First-principles data

Within PBE force theorem, pyrophanite (TiMnO₃) (space group R3̄, rhombohedral) (transition: Néel) is found to have a Curie–Weiss temperature from the magnetic force theorem of -391 K, a magnon bandwidth W (force theorem) of 24 meV and a magnon velocity from the magnetic force theorem of 9.4 km s⁻¹. Measurements on it find a Curie-Weiss temperature of -219 K (I, magnetic susceptibility) and a highest magnon energy of 10.7 meV (at 2 K, by inelastic neutron scattering).